First-principles data

rock-salt CaO, under biaxial strain of +0.8% in the (111) plane | r²SCAN | atomic volume: 14 Å³ per atom [experimental value: unstrained CaO (Fm-3m): volume 13.95 Å³/atom (298 K, diffraction)]
NbYO4 [P21/c] | AM05 | atomic volume: 13 Å³ per atom [experimental value: NbYO4 (C2/c): volume 12.36 Å³/atom (diffraction)]
BaSr5SSe3Te2 [Cm], -2.4% uniaxial strain along [100] | SevenNet-0 (machine-learned potential) | atomic volume: 33 Å³ per atom
IrTi [Cmmm] | rMS-RPBEl | atomic volume: 15 Å³ per atom [experimental value: IrTi (P4/mmm): volume 14.74 Å³/atom (diffraction)]
Nb5Hf2 [R-3m] | MACE-MPA-0 (machine-learned potential) | atomic volume: 19 Å³ per atom
Rb3TaSe2Po2 [Fmm2] | r2SCAN+D3(BJ)-ATM | atomic volume: 41 Å³ per atom
rock-salt InP [Fm-3m], under biaxial strain of -1% in the (110) plane | PBEsol | atomic volume: 20 Å³ per atom [experimental value: unstrained InP (F-43m): volume 25.41 Å³/atom (diffraction)]
AlBN2 [P3m1], at a pressure of 2 GPa | PBEsol+D3 | atomic volume: 8 Å³ per atom
Pt3S8 [R-3] | MACE-MPA-0 (machine-learned potential) (remark: doubtful: it relaxed to a cell whose proportions differ from the given one's by over 8%) | atomic volume: 18 Å³ per atom
ZrW2AlC2 [P63/mmc] | PET-OMAD-S (machine-learned potential) | atomic volume: 13 Å³ per atom
ScSr2O4 [I4/mmm] | r²SCAN | atomic volume: 15 Å³ per atom
Ag3Zr6TiHf2 [Cmmm], under biaxial strain of +3% in the (001) plane | r²SCAN | atomic volume: 21 Å³ per atom